K2MgB4N4H20 (I41/a): calculated and measured properties

### Volume
| source | value | notes |
|---|---|---|
| lab | 10.09 Å³/atom | 298 K, diffraction |
| DFT (r2SCAN) | 9.83 Å³/atom | calculated |